| crystal | space group | case | functional | average volume per atom [Å3/atom] | experimental value |
|---|---|---|---|---|---|
| NaSr2AcTe2Se2 | P2/m, No. 10 | +2% uniaxial strain along [010] | PET-OMat-S (machine-learned potential) | 34.5 | - |
| ZrO2 | P42/nmc | - | MS1 | 11.5 | volume 11.13 Å³/atom (diffraction) |
| Ta8Co3C | P422, No. 89 | - | r²SCAN | 14.7 | - |
| ordered Mg0.2Zn0.8S0.8Se0.2 | R3m, No. 160 | - | vdW-DF-cx | 21.3 | - |
| CoZn2Al6 | P-62m, No. 189 | - | GGA-PBEsol | 14.8 | - |
| ordered CuIn0.5Ga0.5Te2 | I-42m, No. 121 | - | PBEsol+D3(BJ) | 27.1 | - |
| Mn3Fe5 | R32 | - | HSE | 14.6 | - |
| ZrN | P-62m, No. 189 | +2.4% biaxial strain in the (0001) plane | DFT-LDA | 13.1 | unstrained ZrN (Fm-3m): volume 11.99 Å³/atom (diffraction) |